cubic AgSr2As (Fm-3m)
functional: BEEF-vdW
formation energy: -0.76 eV per atom

stannite copper cadmium tin sulfide (I-42m)
functional: r2SCAN+D3(BJ)
formation energy: -0.58 eV per atom

monoclinic AlKS2 (C2)
functional: WC
formation energy: -1.34 eV per atom

tetragonal In4NAs2Sb (I-4)
functional: rev-vdW-DF2
remark: doubtful: it includes the strain energy of another functional's geometry
formation energy: 0.00 eV per atom

CaSi2 (P4332)
functional: SCAN
remark: doubtful: it includes the strain energy of another functional's geometry
formation energy: -0.35 eV per atom
experiment: CaSi2 (R-3m): formation enthalpy -113 kJ/mol (give or take 0.017, at 298 K, from vapour pressures by Knudsen effusion)

monoclinic InY5N6 (P2/m)
functional: vdW-DF2
remark: doubtful: it includes the strain energy of another functional's geometry
formation energy: -1.46 eV per atom

trigonal PbSnIn7 (P312)
functional: HSE06 hybrid DFT
formation energy: 0.02 eV per atom

orthorhombic Ga4ZrLu3La2 (C222)
functional: PET-OMAD-S (machine-learned potential)
formation energy: -0.37 eV per atom

cubic calcium hexafluorozirconate (Fm-3m)
functional: GGA-PBEsol
formation energy: -3.86 eV per atom

monoclinic Na3KC4N4 (Pm)
functional: GGA-PBEsol
formation energy: -0.11 eV per atom

Nb8Sn (Fmmm)
functional: HSE06 hybrid DFT
formation energy: -0.07 eV per atom

trirutile zinc tantalate
functional: r2SCAN+D3(BJ)
remark: doubtful: it includes the strain energy of another functional's geometry
formation energy: -2.80 eV per atom